At the PET-MAD-S 1.6 (machine-learned potential) level, ScGeInTe4 [I-4m2] shows an average volume per atom of 29.9 Å^3/atom.

At the DFT-PBEsol level, Sn2AlCuO6 [Pmm2] shows an average volume per atom of 11.6 Å^3/atom.

At the GW (G0W0 from PBE) level, zinc-blende AlP [F-43m] (+2.25% shear strain between [110] and [001]) shows a calculated bandgap energy of 2.16 eV. In experiments on unstrained AlP (F-43m), the band gap is 2.45 eV (300 K, indirect).

At the DFT-PBE level, HgPb5S6 [P-6m2] (remark: doubtful: it includes the strain energy of another functional's geometry) shows a ΔH_f of -0.37 eV/atom.

At the DFT-r2SCAN level, In2TeS [Fmmm] (+0.5% biaxial strain in the (001) plane) shows a strain energy of 0.223 meV per atom and an average in-plane normal stress (+ tensile, − compressive) of 0.275 GPa.

According to MACE-MPA-0 (machine-learned potential), HgPbTe2 [P-4m2] has a ΔH_f of -0.19 eV/atom.

At the EAM (force field) level, MoWTaTi [Cmm2] (biaxially strained by +0.8% in the (010) plane) shows a strain energy of 2.335 meV per atom and an average in-plane normal stress (+ tensile, − compressive) of 2.777 GPa.

At the PBE+D3 level, Zn2SeTe [P3m1] (biaxially strained by -0.5% in the (11-20) plane) shows a strain energy of 0.587 meV per atom and an average in-plane normal stress (+ tensile, − compressive) of -0.416 GPa.

At the DFT-PBEsol level, NbLaCa2O6 [Pmm2] shows a conduction-band effective mass of 0.63 m₀.

According to DFT-PBE, W2VNb [C2/m] has a bulk modulus K of 237 GPa.

At the DFT-PBE level, NbTe4 [P4/mcc] (remark: doubtful: it includes the strain energy of another functional's geometry) shows a ΔH_f of -0.30 eV/atom.

At the DFT (LDA) level, Cu3Bi2PS6 [P-3m1] (remark: doubtful: it includes the strain energy of another functional's geometry) shows a ΔH_f of -0.19 eV/atom.

According to DFT-PBE, Ti2WHfSi4 [Pm] (uniaxial [010] strain of -1%) has a DOS near E_F (about ±0.2 eV) of 0.518 states/eV per atom.

At the DFT-HSE06 level, HfTiO4 [P4/nbm] (-2.4% biaxial strain in the (001) plane) shows a calculated lowest direct bandgap of 4.648 eV.

At the DFT-PBE level, Nb4Ta3ZrN8 [P3m1] (at 12 GPa) shows a DOS near E_F (about ±0.4 eV) of 0.226 states/eV per atom.

At the PBE+D3(BJ) level, Ga4AsP3 [P-43m] shows an average volume per atom of 21.0 Å^3/atom.

At the DFT-PBE level, CuCo2 [P4/mmm] (at the lattice parameters of Ga2Cu) shows a magnetization M of 1.31 μB/atom.

At the SevenNet-0 (machine-learned potential) level, TiZrO4 [P-4m2] (at 8 GPa) shows an average volume per atom of 10.4 Å^3/atom.

According to PBEsol+D3(BJ), antifluorite Li2Te [Fm-3m] (+0.75% uniaxial strain along [001]) has an average volume per atom of 21.3 Å^3/atom. Measurements on unstrained Li2Te (Fm-3m) find a volume of 22.93 Å³/atom (diffraction).

At the vdW-DF level, GaBN2 [P-62m] (at 2 GPa) shows a conduction-band effective mass of 0.35 m₀.

At the PET-MAD-S 1.6+D3(BJ) (machine-learned potential) level, GaAl2As3 [P3m1] (-1.2% biaxial strain in the (0001) plane) shows a lowest zone-center optical phonon frequency (negative if imaginary) of 61.85 1/cm.

At the revPBE level, FeMnBa2O6 [P4/mmm] (uniaxial [100] strain of -2.4%) shows a magnetization M of 0.69 μB/atom.

According to DFT-PBEsol, PbSi11 [P3m1] (on the lattice of GeSi11) has a c33 of 183.9 GPa and a c44 of 39.67 GPa.

At the DFT-PBEsol level, a two-dimensional crystal of SnSSe (isotropic in-plane strain of +2%) shows a lowest zone-center optical phonon frequency (negative if imaginary) of 131.9 1/cm.